Ni5Au3 (space group I-4m2), spins ferromagnetic | BLYP | net magnetization: 0.28 μ_B/atom
Sb3Se4 (space group R-3m) | MN12-SX | calculated bandgap: 0.00 eV
Al4CuPt2 (space group I4/mmm), on the lattice of Co2CuAl4 | PET-OMat-S (machine-learned potential) | single-crystal elastic constant C44: 79.36 GPa | Voigt-Reuss-Hill Poisson ratio ν_VRH: 0.351 | polycrystalline longitudinal sound velocity: 5.487 km/s | polycrystalline shear wave velocity: 2.630 km/s | Debye temperature (elastic): 368.7 K
CdPb3Te4 (space group Amm2) | r²SCAN+rVV10 | calculated density: 7.825 g/cm³ | average nearest-neighbor distance ⟨dNN⟩: 2.993 Å | unit cell dimension a: 9.191 Å | cell length b: 4.436 Å | lattice constant c: 12.95 Å | average of the 5 shortest interatomic distances from the Te site: 3.161 Å
SnSr2O4 (space group P42/ncm) | HSE06 | calculated bandgap: 4.52 eV; vs experiment: SnSr2O4 (Cmce): optical gap = 4.6 eV (roughly, at an unstated temperature, by optical absorption)
Ga3AuZr2 (space group R-3m), +2.4% biaxial strain in the (11-20) plane, other dimensions held | PBEsol | near-Fermi-level density of states (DOS, window half-width ≈ 0.2 eV): 0.548 states/eV per atom | E_strained − E_unstrained: 18.36 meV per atom | ⟨σ∥⟩ (tension positive): 6.927 GPa
Ag2CuPS4 (space group I-42m) | rVV10+U | volume per atom: 20.8 A^3/atom
PbRh2Cr (space group I4/mmm), -1% biaxial strain in the (001) plane | PBEsol | volume per atom: 15.3 A^3/atom
Ti (space group Pm-3n) | PBEsol | volume per atom: 16.7 A^3/atom; vs experiment: Ti (P63/mmc): volume = 17.66 Å³/atom (diffraction)
GaIn3Te2Se2 (space group R3m), -1.2% biaxial strain in the (0001) plane | HSE06+D3 | (0001) out-of-plane strain: 0.503 %
AgCo (space group R-3m), at 6 GPa | EAM (force field) | volume per atom: 13.8 A^3/atom
ZrSiS4 (space group I41/amd), at 4 GPa | HSE06 | calculated direct band gap: 2.823 eV
SnNa2MgTe4 (space group I-4) | r2SCAN (remark: doubtful: it relaxed to a cell whose proportions differ from the given one's by over 8%) | total (electronic + ionic) dielectric constant: 8.0
NiO2 (space group Fm-3m) | r2SCAN | near-Fermi-level density of states (DOS, window half-width ≈ 0.2 eV): 0.737 states/eV per atom | average vF: 2.770 10⁵ m/s
Sc2As2Se3Te3 (space group Pm), at 4 GPa | SevenNet-l3i5 (machine-learned potential) | volume per atom: 24.7 A^3/atom
Ni3Hf (space group Pmmn), on the lattice of NbNi3 | PBEsol | compression modulus: 249 GPa
LaSb (space group P4/mmm) | RPA@r²SCAN | E_form: -1.13 eV/atom; vs experiment: LaSb (Fm-3m): formation enthalpy = -261.1 kJ/mol (300 K, direct-reaction isoperibol calorimetry)
Zn2HgSnS4 (space group I-42m) | GLLB-SC | hole effective mass mh* harmonically averaged over directions: 1.504 m_e
W2O5 (space group C2/c), -3% biaxial strain in the (001) plane, other dimensions held | r²SCAN+SOC | near-Fermi-level density of states (DOS, window half-width ≈ 0.4 eV): 0.363 states/eV per atom
Ga5N4P (space group I-4m2), +0.5% biaxial strain in the (001) plane | r2SCAN | volume per atom: 13.0 A^3/atom
C6H8N10O10 (space group P-1) | HSE06+D3 | calculated bandgap: 3.55 eV
ReRbCsO4 (space group I-4) | r2SCAN (remark: doubtful: two programs disagree under PBEsol) | largest on-site spin moment: 0.607 μ_B
Sn4AlMg3 (space group Pmmm) | PET-MAD-S 1.6 (machine-learned potential) | frequency of the lowest Γ-point optical mode (negative values denote imaginary frequencies): 25.02 1/cm
FeCN2 (space group P63/mmc) | mBEEF (remark: not the ground state) | near-Fermi-level density of states (DOS, window half-width ≈ 0.2 eV): 0.433 states/eV per atom | spin polarization around the Fermi energy: -100 % | largest on-site spin moment: 3.638 μ_B